DFT results

compound	space group	experimental value	theory	formation energy [eV/atom]
C15 ZrFe2	-	formation enthalpy = -75 kJ/mol, or -0.26 eV/atom	LDA	-0.24
alpha-quartz germanium dioxide	-	formation enthalpy = -1.9 eV/atom (298 K, thermochemical tables)	vdW-DF3-opt2	-1.72
NaAsS2	P21/c, #14	-	PBE0	-0.67
orthorhombic barium orthosilicate	-	formation enthalpy = -544.8 kcal/mol, or -3.375 eV/atom	HSEsol	-3.19